Within DFT-PBEsol, half-Heusler NiYSb (remark: without LO-TO splitting) is found to have a maximum zone-center phonon frequency (no LO-TO splitting) of 202 1/cm.
CrB-type nickel monoboride (strained +4.5% in shear between [100] and [010]) was studied in DFT (r2SCAN) (remark: without LO-TO splitting), where its maximum zone-center phonon frequency (no LO-TO splitting) equals 796 1/cm.
MoW3NbC5 in P3m1, no. 156 was studied in PET-OMat-S (machine-learned potential) (remark: without LO-TO splitting), where its maximum zone-center phonon frequency (no LO-TO splitting) equals 733 1/cm.
GaCaH5 in P2_1, no. 4 (under biaxial strain of +3% in the (001) plane, other dimensions fixed) was studied in hybrid DFT (HSE06) (remark: without LO-TO splitting), where its maximum zone-center phonon frequency (no LO-TO splitting) equals 1921 1/cm.
Within MACE-MPA-0+D3(BJ) (machine-learned potential), GaSBr in Pmn2_1, no. 31 (remark: without LO-TO splitting) is found to have a maximum zone-center phonon frequency (no LO-TO splitting) of 347 1/cm.
Ga7P3As2Sb2 in R3m was studied in DFT-PBEsol (remark: without LO-TO splitting), where its maximum zone-center phonon frequency (no LO-TO splitting) equals 361 1/cm.
ZnLuMg in P-62m, no. 189 (at the lattice parameters of MgLaZn) was studied in PET-OMat-S (machine-learned potential) (remark: without LO-TO splitting), where its maximum zone-center phonon frequency (no LO-TO splitting) equals 207 1/cm.
beta-cobalt monoaluminide (strained +2.4% in shear between [110] and [001]) was studied in HISS (remark: without LO-TO splitting), where its maximum zone-center phonon frequency (no LO-TO splitting) equals 371 1/cm.
GaAl3As3Bi in Pmm2, no. 25 was studied in DFT-PBEsol (remark: without LO-TO splitting), where its maximum zone-center phonon frequency (no LO-TO splitting) equals 360 1/cm.
GaAl3In2Zn2Sr2 in C2, no. 5 (at the lattice parameters of Sr2Zn2In2Cd3Ga) was studied in DFT (r2SCAN) (remark: without LO-TO splitting), where its maximum zone-center phonon frequency (no LO-TO splitting) equals 280 1/cm.
Zn3CdSe2Te2 in Pm, no. 6 (ε_biax = -2.4% in the (010) plane) was studied in DFT (r2SCAN) (remark: without LO-TO splitting), where its maximum zone-center phonon frequency (no LO-TO splitting) equals 221 1/cm.
MgNaRbO2 in C2/c, no. 15 (ε_biax = -1.5% in the (001) plane) was studied in DFT (r2SCAN) (remark: without LO-TO splitting), where its maximum zone-center phonon frequency (no LO-TO splitting) equals 589 1/cm.
CdHOBr in P6_3mc, no. 186 (ε_biax = +4.5% in the (0001) plane) was studied in r²SCAN+D3(BJ) (remark: without LO-TO splitting), where its maximum zone-center phonon frequency (no LO-TO splitting) equals 3710 1/cm.
NbLaCa2O6 in R3, no. 146 was studied in DFT-PBEsol (remark: without LO-TO splitting), where its maximum zone-center phonon frequency (no LO-TO splitting) equals 713 1/cm.
orthorhombic magnesium silicon nitride (ε_biax = +0.8% in the (001) plane) was studied in DFT-PBEsol (remark: without LO-TO splitting), where its maximum zone-center phonon frequency (no LO-TO splitting) equals 941 1/cm. When unstrained MgSiN2 (wurtzite-derived orthorhombic, Pna21) is measured, the highest zone-centre phonon is 1026 cm⁻¹ (powder, Raman).
Within MACE-MPA-0 (machine-learned potential), Al3In3Sb2As4 in P3m1, no. 156 (ε_biax = -2% in the (11-20) plane) (remark: without LO-TO splitting) is found to have a maximum zone-center phonon frequency (no LO-TO splitting) of 351 1/cm.
GaCd2CuTe4 in I-42m, no. 121 was studied in DFT-PBEsol (remark: without LO-TO splitting), where its maximum zone-center phonon frequency (no LO-TO splitting) equals 191 1/cm.
Al2Co3Nb in P4/mmm, no. 123 (at a pressure of 5 GPa) was studied in DFT (r2SCAN) (remark: without LO-TO splitting), where its maximum zone-center phonon frequency (no LO-TO splitting) equals 412 1/cm.
Al5Sb3Te3 in Pmm2, no. 25 was studied in DFT-PBEsol (remark: without LO-TO splitting), where its maximum zone-center phonon frequency (no LO-TO splitting) equals 353 1/cm.
SnGeSi6 in P3m1 was studied in PET-MAD-S 1.6 (machine-learned potential) (remark: without LO-TO splitting), where its maximum zone-center phonon frequency (no LO-TO splitting) equals 486 1/cm.
Si5C in P3m1 was studied in optPBE-vdW (remark: without LO-TO splitting), where its maximum zone-center phonon frequency (no LO-TO splitting) equals 710 1/cm.
Within SevenNet-l3i5+D3(BJ) (machine-learned potential), Hg3CdSnS5 in R3m, no. 160 (remark: without LO-TO splitting) is found to have a maximum zone-center phonon frequency (no LO-TO splitting) of 292 1/cm.
Li2CS3 in P2_1/m, no. 11 was studied in rVV10 (remark: without LO-TO splitting), where its maximum zone-center phonon frequency (no LO-TO splitting) equals 922 1/cm.
Within PET-OMAD-S (machine-learned potential), Sr2PtZn in P4/mmm (remark: without LO-TO splitting) is found to have a maximum zone-center phonon frequency (no LO-TO splitting) of 153 1/cm.
Within BLYP, PbLaSbO6 in P312, no. 149 (remark: without LO-TO splitting) is found to have a maximum zone-center phonon frequency (no LO-TO splitting) of 592 1/cm.
ZnHgBe2Se4 in Cm, no. 8 (strained +1.8% in shear between [100] and [010]) was studied in DFT (r2SCAN) (remark: without LO-TO splitting), where its maximum zone-center phonon frequency (no LO-TO splitting) equals 511 1/cm.
Pd3MoTi2Ge3 in Amm2, no. 38 was studied in PET-OMAD-S (machine-learned potential) (remark: without LO-TO splitting), where its maximum zone-center phonon frequency (no LO-TO splitting) equals 270 1/cm.
Pb2Sn2SSe3 in Pmm2 was studied in MACE-MPA-0 (machine-learned potential) (remark: without LO-TO splitting), where its maximum zone-center phonon frequency (no LO-TO splitting) equals 183 1/cm.
Within hybrid DFT (HSE06), Ga3La2C in Imm2, no. 44 (remark: without LO-TO splitting) is found to have a maximum zone-center phonon frequency (no LO-TO splitting) of 505 1/cm.
Na2RbAs in R-3m, no. 166 was studied in SevenNet-0 (machine-learned potential) (remark: doubtful: it relaxed to a cell whose proportions differ from the given one's by over 8%; without LO-TO splitting), where its maximum zone-center phonon frequency (no LO-TO splitting) equals 184 1/cm.
Within DFT (LDA), SrLiSb in P4/nmm, no. 129 (remark: without LO-TO splitting) is found to have a maximum zone-center phonon frequency (no LO-TO splitting) of 370 1/cm.
BiZr2NaTe2 in R-3m, no. 166 (at a pressure of 4.5 GPa) was studied in hybrid DFT (HSE06) (remark: without LO-TO splitting), where its maximum zone-center phonon frequency (no LO-TO splitting) equals 216 1/cm.